Computed values

1. TeO2 [P42/mbc]: HSE06 calculated Eg 4.8 eV; vs expt.: TeO2 (P41212): band gap = 3.58 eV (powder, 295 K, diffuse reflectance)
2. Zr4Ti2SnTcSe16 [C2/m]: r2SCAN+rVV10 calculated Eg 0.0 eV
3. anhydrite (calcium sulfate): r2SCAN+rVV10 calculated Eg 6.9 eV
4. Li6TlLa3Te8 [P-3m1]: HSE06 calculated Eg 1.2 eV
5. LiHgAl3Si3O12 [P-1]: HSE06 calculated Eg 4.9 eV
6. Rb7AgCrMo7Sb8O48 [Cm]: HSE06 calculated Eg 2.4 eV
7. Sr2SF2 [I4/mmm]: HSE06 calculated Eg 4.7 eV
8. NaMo3Se3 [P6_3/m]: r2SCAN+rVV10 calculated Eg 0.2 eV
9. CePrF6 [P321]: HSE06 (remark: 4f levels left out) calculated Eg 4.8 eV
10. ReB2-type tungsten diboride [P6_3/mmc]: r²SCAN calculated Eg 0.0 eV
11. Sc8ThN9 [I4/mmm]: GGA-PBEsol calculated Eg 0.0 eV
12. Sr10As2Se7 [P-1]: r²SCAN calculated Eg 1.5 eV
13. Be3VN3 [P-6m2]: HSE06 calculated Eg 1.4 eV
14. Cu3Sc4O8 [R-3m]: r²SCAN calculated Eg 0.0 eV
15. Ca2CdO3 [C2/c]: HSE06 calculated Eg 3.5 eV
16. manganese nickel nitride antiperovskite: r²SCAN calculated Eg 0.0 eV
17. SrSn2O3 [Pcca]: HSE06 calculated Eg 2.8 eV
18. Ca16La7BeSb8O48 [P1]: r2SCANh calculated Eg 1.5 eV
19. InAlWO6 [P321]: DD-RSH-CAM with spin-orbit coupling calculated Eg 5.2 eV
20. Pt15TcPS15 [P1]: HSE06 calculated Eg 0.9 eV
21. LiGeSe2 [P2_1/c]: HSE06 calculated Eg 2.3 eV; vs expt.: LiGeSe2 (P-1): band gap = 2.08 eV (UV-visible-NIR diffuse reflectance)
22. Li2HgSn2F12 [R-3]: evGW0 calculated Eg 7.5 eV
23. Na2LiCN2 [P4/nmm]: HSE06 calculated Eg 0.0 eV
24. zinc pyrophosphate [C2/c]: HSE06 calculated Eg 6.0 eV